crystal, space group, case, experiment, functional, remark, calculated electronic band gap [eV]
B1 zirconium monocarbide, -, -, -, revTPSS, -, 0.0
thallium bismuth telluride, "R-3m, rhombohedral", on the r2SCAN+rVV10 structure, -, r2SCANh, -, 0.9
La10OSe14, "I4_1/acd, tetragonal", -, -, DFT (LDA), -, 1.4
rock-salt silver(I) chloride, "Fm-3m, cubic", -, band gap = 3.2 eV (indirect), rVV10, -, 0.7
copper metaborate CuB2O4, -, -, optical gap = 3.8 eV (onset of charge-transfer absorption; weaker crystal-field absorption at 1.35-2.5 eV), r2SCAN0, -, 5.4
m-hafnia, -, on the r2SCAN structure, band gap = 5.7 eV (monoclinic), G0W0 from HSE06, -, 6.6
Ba4Ge3S9Cl2, "P6_3, hexagonal", -, band gap = 2.91 eV (hexagonal), optB86b-vdW, -, 2.4
vacancy-ordered double perovskite Rb2TeBr6, Fm-3m, on the r2SCAN+rVV10 structure, "optical gap = 2.07 eV (powder, UV-visible absorption edge)", G0W0 from HSE06, -, 3.4
InI, Cmcm, on the r2SCAN+rVV10 structure, -, evGW0, -, 2.0
stibnite Sb2S3, Pnma, -, "band gap = 1.7 eV (orthorhombic, 300 K)", "HSE06, corrected for spin-orbit coupling", -, 1.9
Ba3Tb2P4S16, "Pbcn, orthorhombic", -, -, r2SCANh, 4f levels left out, 3.4
CsBa2SnS4Cl, P21/c, on the r2SCAN+rVV10 structure, "CsBa2SnS4Cl (α, monoclinic): band gap = 2.6 eV", PBE0, -, 4.5